Computed values

We ran PBEsol+U on a sheet of AmOBr (+2.25% biaxial strain in its plane) and found that its max. atomic spin moment ms is 5.378 μ_B, its elastic strain energy is 9.516 meV per atom and its average in-plane stress (tensile positive) is 2.590 N/m.
When KUCuTe3 (potassium uranium copper telluride) (space group #63) is calculated with hybrid DFT (HSE06), the max. atomic spin moment ms is 2.035 μ_B.
We ran rev-vdW-DF2 on alpha-O (space group C2/m) (+2% uniaxial strain along [010], other dimensions held) and found that its max. atomic spin moment ms is 0.808 μ_B.
When Rb2CuCrCl6 (rubidium copper chromium chloride) (space group #164) (120° spin spiral) is calculated with DFT-PBEsol, the max. atomic spin moment ms is 2.607 μ_B and the E − E(FM start) is -1.219 meV per Cr atom.
When Mn3WO6 (manganese tungsten oxide) (space group #148) (-1.5% strain applied along the [11-20] axis) is calculated with DFT (r2SCAN) (remark: not the ground state), the max. atomic spin moment ms is 4.493 μ_B, the elastic strain energy is 1.165 meV per atom and the tension-positive uniaxial stress is -1.988 GPa. Experiment gives unstrained Mn3WO6 (Ni3TeO6-type, R3) an ordered moment of 4.2 μB (for Mn, 5 K, neutron powder diffraction).
We ran HSE12s on MgMoF6 (space group P-31c) (+1.6% biaxial strain in the (0001) plane, other dimensions held) and found that its max. atomic spin moment ms is 1.318 μ_B.
When RuNb3CrN5 (ruthenium niobium chromium nitride) (space group #44) is calculated with hybrid DFT (HSE06), the max. atomic spin moment ms is 2.945 μ_B.
We ran MS-B86bl on rhombohedral La2MnNiO6 and found that its max. atomic spin moment ms is 2.918 μ_B. In experiments on La2MnNiO6 (double perovskite), the ordered moment is 3 μB (ceramic, for Mn, neutron diffraction).
When uranous-uranic oxide (space group #65) (+2.25% biaxial strain parallel to (010), zero out-of-plane strain) is calculated with MS1, the max. atomic spin moment ms is 0.994 μ_B, the elastic strain energy is 15.54 meV per atom and the half-trace of the in-plane stress tensor (compression negative) is 7.801 GPa.
When α-NiMoO4 (space group C2/m) (+2.4% biaxial strain in the (100) plane) is calculated with B3PW91, the max. atomic spin moment ms is 1.710 μ_B. Experimentally, unstrained NiMoO4 (C2/m) has an ordered moment of 1.45 μB (for Ni, 1.5 K, neutron powder diffraction).
When an ultrathin sheet of vanadium(III) iodide is calculated with DFT-PBEsol, the max. atomic spin moment ms is 1.934 μ_B.
When Mg2Sc2MnS6 (magnesium scandium manganese sulfide) (space group #12) is calculated with DFT-PBEsol, the max. atomic spin moment ms is 4.218 μ_B.
We ran rev-vdW-DF2 on MnS6F2 (space group #12) (antiferromagnetic order between adjacent (110) planes) and found that its max. atomic spin moment ms is 4.457 μ_B and its energy referenced to the solution from a ferromagnetic initial guess is -1.54 meV per Mn atom.
When Ba2MnTeO6 (space group #225) is calculated with HSEsol, the max. atomic spin moment ms is 4.553 μ_B. Experimentally, Ba2MnTeO6 (Fm-3m) has an ordered moment of 4.34 μB (for Mn, 2.1 K, neutron powder diffraction).
We ran hybrid DFT (HSE06) on murchisite (Cr5S6) (remark: not the ground state) and found that its max. atomic spin moment ms is 3.777 μ_B. In experiments on it, the ordered moment is 2.75 μB (for Cr, 4.2 K, Cr IV site).
When Np3Te4 (neptunium telluride) (space group #220) is calculated with DFT (LDA), the max. atomic spin moment ms is 3.859 μ_B.
When Cr3Pt4Cu intermetallic (space group #123) is calculated with DFT-PBEsol (remark: not the ground state; doubtful: a reported test of magnetic order or of stability may not show what is said of it), the max. atomic spin moment ms is 0.688 μ_B.
When NiCo2HfO6 (space group R3) (+1.6% biaxial strain in the (0001) plane) is calculated with DFT (r2SCAN), the max. atomic spin moment ms is 2.796 μ_B, the elastic strain energy is 5.548 meV per atom and the half-trace of the in-plane stress tensor (compression negative) is 5.489 GPa.
We ran DFT-PBEsol on GdSH (space group #129) and found that its max. atomic spin moment ms is 6.785 μ_B.
We ran DFT-PBEsol on InFeGaF6 (space group C2) (spins 90° spiral) and found that its max. atomic spin moment ms is 3.384 μ_B and its relative energy ΔE (FM start = 0) is 0.536 meV per Fe atom.
We ran BEEF-vdW on MnRhCl6 (manganese rhodium chloride) (space group #5) (parallel spins) and found that its max. atomic spin moment ms is 3.789 μ_B.
We ran PBEsol+SOC on Cs3MnO4 (space group I-42m) and found that its max. atomic spin moment ms is 1.573 μ_B and its largest magnitude of the atomic orbital moment μL is 0.035 μ_B.
When KV2S2O (space group #123) (-0.8% equibiaxial strain in (001)) is calculated with HSE03, the max. atomic spin moment ms is 1.716 μ_B.
We ran PBEsol+SOC on SrMnWO6 (strontium manganese tungsten oxide) (space group #149) and found that its max. atomic spin moment ms is 2.697 μ_B and its largest magnitude of the atomic orbital moment μL is 0.023 μ_B.
When U2RuGa8 (space group P4/mmm) (+2.4% uniaxial strain along [001], other dimensions held) is calculated with mBEEF (remark: not the ground state; doubtful), the max. atomic spin moment ms is 2.144 μ_B.
When Np2Te5 (neptunium telluride) (space group #137) is calculated with DFT (r2SCAN) (remark: doubtful: the k-mesh, or the interpolation on it, may be too coarse), the max. atomic spin moment ms is 3.503 μ_B.
We ran DFT-PBEsol on NaCuMnSe2 (space group Cm) and found that its max. atomic spin moment ms is 3.909 μ_B.
We ran mBEEF on Co2Pt intermetallic (space group #63) (up-up-down-down spin configuration) and found that its max. atomic spin moment ms is 1.908 μ_B and its energy referenced to the solution from a parallel initial spin alignment is 106.5 meV per Co atom.
We ran hybrid DFT (HSE06) on cupric molybdate (space group #63) and found that its max. atomic spin moment ms is 0.768 μ_B.
When Fe7Sn7F34 (iron tin fluoride) (space group #12) (same cell size and shape as Fe7Pb7F34) is calculated with r2SCAN+rVV10, the max. atomic spin moment ms is 4.095 μ_B.
When K2CuC2O6 (space group Fdd2) (at 6 GPa) is calculated with hybrid DFT (HSE06), the max. atomic spin moment ms is 0.746 μ_B.
We ran DD-RSH-CAM on Na3MnO4 (sodium manganese oxide) (space group #121) and found that its max. atomic spin moment ms is 2.617 μ_B.